Simulation summary

| Compound | Space group | System | Method | Remark | Computed E_g^dir [eV] | measured |
|---|---|---|---|---|---|---|
| ordered W0.5Mo0.5SeTe | #187 | +1.5% biaxial strain in the (0001) plane, other dimensions held | r2SCAN+D3(BJ) | - | 0.232 | - |
| MgPbSSe | #156 | - | AM05 | - | 1.823 | - |
| KCaSnNbO6 | #216 | - | r2SCAN | - | 3.919 | - |
| Sc2GaIn3N6 | #8 | -2% biaxial strain in the (100) plane | PBEsol | - | 1.420 | - |
| Cs2O | Pnnm | - | HSE06 | - | 2.239 | Cs2O (R-3m): smallest direct gap = 2.2 eV (powder, 4.2 K, optical absorption) |
| GeSi4C7 | #174 | +1.5% shear strain between [11-20] and [1-100] | HSE06@PBE | - | 0.778 | - |
| SnGeO4 | Cmmm | +4.5% uniaxial strain along [100], other dimensions held | PW91 | - | 0.488 | - |
| Sr2ZrSnO6 | I4/m | - | vdW-DF | - | 3.297 | - |
| ordered Hf0.5Ti0.5S2 | #7 | - | AM05+U | - | 0.613 | - |
| Pb2TiSnO6 | #25 | +1% biaxial strain in the (001) plane, other dimensions held | PBE | - | 1.762 | - |
| α-GeSe | - | - | GW (G0W0@PBEsol) | - | 1.177 | smallest direct gap = 1.15 eV (single crystal, room-temperature absorption) |
| ordered Si0.5Ge0.5 | #164 | - | PBEsol | doubtful: the gap is so narrow that the bands may be crossed or inverted | 0.064 | - |